First-principles data

[PBEsol+D3] wurtzite cadmium selenide, P = 2 GPa: average volume per atom = 26.7 Å³/atom [observed: CdSe (P63mc) at ambient pressure: volume 28.05 Å³/atom (diffraction)]
[SevenNet-l3i5 (machine-learned potential)] calcium metagermanate perovskite (Pnma, No. 62), uniaxially strained by +1% along [001]: energy relative to the unstrained structure = 0.761 meV atom⁻¹, tension-positive uniaxial stress = 2.274 GPa
[PET-OMAD-S+D3(BJ) (machine-learned potential)] MgZn2Se3 (P31m, No. 157): average volume per atom = 22.8 Å³/atom
[PBEsol] YCuZnAl2 (I4mm): bulk modulus B = 96 GPa
[r2SCAN] Sn3Ge2Si (P3m1): mean density of states in a window of roughly ±0.2 eV centred on E_F = 0.010 states/eV per atom
[HSE06] magnesite (MgCO3) (R-3c): theoretical direct band gap = 7.627 eV
[PBEsol+DMFT] Hf2TiSiC4 (P3m1, No. 156): largest long-lived d-shell local moment in the paramagnetic state = 0.000 μB, maximum short-time (τ = 0) d-shell moment = 1.463 μB
[SevenNet-l3i5 (machine-learned potential)] RbKLiTiOF5 (Imm2): shear modulus (VRH average) = 17.07 GPa, E_VRH = 45.00 GPa, ν_H = 0.318, polycrystalline longitudinal sound velocity = 4.361 km s⁻¹, v_t (polycrystal) = 2.253 km s⁻¹, Debye temperature (elastic) = 309.1 K